Computed values

According to r²SCAN, BaSrHfZrO$_6$ (space group F-43m) has a main component V$_{zz}$ of the EFG tensor at Ba of 0.00 ×10²¹ V/m², a main component V$_{zz}$ of the EFG tensor at Sr of 0.00 ×10²¹ V/m², a main component V$_{zz}$ of the EFG tensor at Hf of 0.00 ×10²¹ V/m², a main component V$_{zz}$ of the EFG tensor at Zr of 0.00 ×10²¹ V/m², a main component V$_{zz}$ of the EFG tensor at O of 1.30 ×10²¹ V/m² and an oxygen electric field gradient (EFG) asymmetry parameter of 0.94. At the r²SCAN level, Sr$_2$Ni$_4$InSn$_3$ (space group P-4m2) shows an imaginary part of the dielectric constant due to interband transitions at 3 eV of 7.0 and an imaginary part of the dielectric constant due to interband transitions at 5 eV of 5.5. At the r²SCAN level, Sc$_3$PtAl$_3$Si$_2$ (space group P-62m) shows a mean imaginary dielectric constant ε₂ due to interband transitions at wavelengths of 800 to 2500 nm of 19. At the r²SCAN level, MgPd$_6$Au$_2$ (space group P4$_2$/mnm) shows an imaginary part of the dielectric constant due to interband transitions at 0.5 eV of 89, an imaginary part of the dielectric constant due to interband transitions at 0.75 eV of 50, an imaginary part of the dielectric constant due to interband transitions at 1 eV of 37, an imaginary part of the dielectric constant due to interband transitions at 1.25 eV of 30, an imaginary part of the dielectric constant due to interband transitions at 1.5 eV of 24 and an imaginary part of the dielectric constant due to interband transitions at 2 eV of 16. At the r²SCAN shifted to the HSE06 gap level, NaBi3O2(PO4)2 (space group P1) shows a refractive index at 589 nm at 53° to the c axis of 1.98, a principal refractive index at 589 nm (34° from b) of 1.99 and a refractive index n for 589 nm light polarised nearly normal to the b–c plane of 2.04. At the r²SCAN level, Pt$_2$Cu$_3$Ga (space group C2/c) shows an imaginary part of the dielectric constant due to interband transitions at 0.5 eV of 34, an imaginary part of the dielectric constant due to interband transitions at 0.75 eV of 20, an imaginary part of the dielectric constant due to interband transitions at 1 eV of 23, an imaginary part of the dielectric constant due to interband transitions at 1.25 eV of 22, an imaginary part of the dielectric constant due to interband transitions at 1.5 eV of 24 and an imaginary part of the dielectric constant due to interband transitions at 2 eV of 18. In the lab, BaMo6O10 (Pnma) shows a volume of 11.85 Å³/atom (diffraction). According to r²SCAN+U, BaMo$_6$O$_{10}$ (space group Pnma) has an atomic volume of 13 Å³/atom. At the r²SCAN shifted to the HSE06 gap + spin-orbit coupling level, BaSrBiSbO$_6$ (space group P-1) shows a refractive index in the long-wavelength limit of 2.17, a high-frequency dielectric constant ε$_∞$ of 4.70, a real part of the complex refractive index at 589 nm of 2.27, a long-wavelength birefringence of 0.028, an optical birefringence at 589 nm of 0.033 and a constringence of 15. According to r²SCAN, Ti2CAs (space group P63/mmc) has an elastic stiffness constant C$_{11}$ of 236 GPa, an elastic stiffness constant C$_{12}$ of 156 GPa, an elastic stiffness constant C$_{13}$ of 137 GPa, an elastic stiffness constant C$_{33}$ of 309 GPa and an elastic stiffness constant C$_{44}$ of 155 GPa. At the r²SCAN level, Ru$_2$SnP (space group Pmmn) shows a main component V$_{zz}$ of the EFG tensor at P of 2.44 ×10²¹ V/m² and a phosphorus electric field gradient (EFG) asymmetry parameter of 0.19. At the r²SCAN+rVV10 level, Y$_6$Si$_2$Te$_3$Se (space group C2/m) shows a ΔE$_f$ of -1.5 eV per atom. According to r²SCAN, Cu$_3$Au$_2$ (space group Immm) has a colour parameter L* of 84, a CIELAB a* of 1, a CIELAB b* (+ yellow, − blue) of 6 and a chroma (C*$_{ab}$) of 7. According to r²SCAN, CaY$_2$Co (space group P4/mmm) has an average net Bader charge per Ca atom of 1.00 e, an average net Bader charge per Y atom of 0.66 e and an average net Bader charge per Co atom of -2.20 e. According to r²SCAN, V$_{12}$Co (space group R-3m) has an atomic volume of 13 Å³/atom. According to r²SCAN, Ba$_2$IrGa$_7$ (space group P-4m2) has an imaginary part of the dielectric constant due to interband transitions at 0.5 eV of 67, an imaginary part of the dielectric constant due to interband transitions at 0.75 eV of 48, an imaginary part of the dielectric constant due to interband transitions at 1 eV of 28, an imaginary part of the dielectric constant due to interband transitions at 1.25 eV of 23, an imaginary part of the dielectric constant due to interband transitions at 1.5 eV of 35 and an imaginary part of the dielectric constant due to interband transitions at 2 eV of 20. At the r²SCAN level, MnRh$_3$Zn$_4$ (space group P4/mmm) shows a shortest Rh–Zn distance of 2.53 angstrom and a shortest Mn–Zn distance of 2.64 angstrom.